Computed values

formula, space group, case, measured, theory, remark, result
FePtNi, P3m1, -1% biaxial strain in the (0001) plane, -, DFT-r2SCAN, -, density of electronic states g(E) within roughly 0.2 eV on either side of the Fermi level 0.764 states/eV per atom; mean carrier speed at the Fermi energy 4.433 10⁵ m/s; electron spin polarization in an energy window around EF -59.06 %; maximum local spin moment 3.087 Bohr magnetons
Ti₂NBr, P-6m2, -, -, PET-OMat-S (machine-learned potential), -, volume 13.7 Å3/atom
Al₂AsSb, P4/mmm, at 4 GPa, -, PET-OMAD-S (machine-learned potential), without LO-TO splitting, ω_max(Γ) 293 1/cm
W₄S₃Se₅, P3m1, -, -, PBE+D3(BJ), -, hole conductivity effective mass (directional harmonic mean) 0.939 m0
AgCuHgI₄, P222, "+2.4% biaxial strain in the (100) plane, other dimensions held", -, GFN1-xTB (tight binding), -, lowest zone-centre optic mode frequency (negative when imaginary) 42.93 1/cm
Hf3Zr2N5, R-3m, -1.5% biaxial strain in the (0001) plane, -, SCAN, -, density of electronic states g(E) within roughly 0.2 eV on either side of the Fermi level 0.317 states/eV per atom
CaMnN₂, P6₃/mmc, "+1.5% biaxial strain in the (11-20) plane, other dimensions held", -, PET-OMat-S (machine-learned potential), -, "elastic strain energy 6.735 meV per atom; average in-plane normal stress (+ tensile, − compressive) 6.382 GPa"
ZrSnS₃Se, P3m1, at 1.5 GPa, -, DFT (LDA), -, volume 21.6 Å3/atom
SnZnO₂, Pm, at 16 GPa, -, r²SCAN+D3(BJ), -, lattice parameter a 4.513 Å; b 3.097 Å; c-axis length 10.66 Å; theoretical density 7.265 g/cc; average nearest-neighbor distance 2.017 Å; shortest Zn–neighbor distance in the first coordination shell 1.966 Å
Mo₂SSe₂Te, Cm, -, -, MACE-MPA-0+D3(BJ) (machine-learned potential), -, volume 20.6 Å3/atom
TiSnS₄, P2/m, -, -, DFT-PBE, doubtful: it includes the strain energy of another functional's geometry, ΔEf -0.76 eV atom⁻¹
V₃Co₃C, Fd-3m, -, -, DFT-PBE, -, maximum local spin moment 0.000 Bohr magnetons
antifluorite Ag2Te, Fm-3m, -, Ag2Te (P21/c): volume = 22.61 Å³/atom (diffraction), MACE-MPA-0 (machine-learned potential), -, volume 25.3 Å3/atom
8H-ZnS, P6₃mc, -0.8% biaxial strain in the (0001) plane, -, PET-OMAD-S (machine-learned potential), -, "elastic strain energy 1.209 meV per atom; average in-plane normal stress (+ tensile, − compressive) -1.276 GPa"
FePtPdNi, Pmmm, -2% uniaxial strain along [001], -, DFT-PBE, -, total magnetic moment per atom 1.17 μB/atom
TaNbMo₂P₄, Amm2, "+3% biaxial strain in the (001) plane, other dimensions held", -, DFT-r2SCAN, -, "density of electronic states g(E) within roughly 0.2 eV on either side of the Fermi level 0.504 states/eV per atom; elastic strain energy 43.28 meV per atom; average in-plane normal stress (+ tensile, − compressive) 14.28 GPa"
Pd2InSb, Pmma, -, -, DFT-PBE, -, density of electronic states g(E) within roughly 0.2 eV on either side of the Fermi level 0.357 states/eV per atom
TaNbO₅, Pm, -, -, DFT-PBEsol, doubtful, effective mass of electrons 0.51 m0
MnSi, P6₃/mmc, started as NiAs type, MnSi (P213): volume = 11.84 Å³/atom (diffraction), DFT (LDA), -, volume 11.0 Å3/atom
Nb₂O₅, I4/mmm, -, -, DFT-PBE, doubtful, hole conductivity effective mass (directional harmonic mean) 1.463 m0
GeSiO4, P63, -, -, DFT-PBEsol, -, effective mass of electrons 0.55 m0
cubic SrZrO₃, -, -, SrZrO3 (Pnma): volume = 13.79 Å³/atom (diffraction), DFT (LDA), -, volume 13.6 Å3/atom
Be, P6₃/mmc, -, "bulk modulus = 112 GPa (hcp, single crystal, ultrasonic)", r²SCAN+D3(BJ), -, K0 129 GPa
LuTaO₄, P-4m2, -, LuTaO4 (P2/c): volume = 11.92 Å³/atom (diffraction), SevenNet-0 (machine-learned potential), -, volume 11.2 Å3/atom
SnPb₅C₄Ge₂, P3m1, at 2 GPa, -, DFT (LDA), -, volume 19.6 Å3/atom
TaN, P-62m, -, "a = 5.191, c = 2.906 Å (ε, hexagonal), density = 14.1 g/cm³ (hexagonal, directly measured, not X-ray density)", DFT-PBEsol, -, lattice parameter a 5.184 Å; c-axis length 2.898 Å; theoretical density 14.40 g/cc; average nearest-neighbor distance 2.078 Å
berlinite AlPO₄, P3₁21, -1% biaxial strain in the (0001) plane, -, PET-MAD-S 1.6+D3(BJ) (machine-learned potential), -, "elastic strain energy 0.595 meV per atom; average in-plane normal stress (+ tensile, − compressive) -0.765 GPa"
Bi2SeTe2, -, "sheet, -2% uniaxial strain in its plane, at right angles to a shortest lattice vector", -, HSE06@PBE, doubtful, ionization potential 6.13 eV
Mn₂ZrTiO₆, R3, +1.2% biaxial strain in the (0001) plane, -, RPBE, not the ground state, total magnetic moment per atom 1.00 μB/atom
InGaN₂, Cm, -1.5% uniaxial strain along [010], -, GFN1-xTB (tight binding), -, "elastic strain energy 1.098 meV per atom; σ (uniaxial, tension positive) -1.597 GPa"
Si₄CGe₃, Amm2, +1% uniaxial strain along [010], -, DFT-PBEsol, -, distance from carbon to the furthest atom in its first coordination sphere 2.116 Å; average transverse strain -0.278 %
Co₅PdNi₄, P3m1, -, -, PET-OMat-S (machine-learned potential), -, volume 11.4 Å3/atom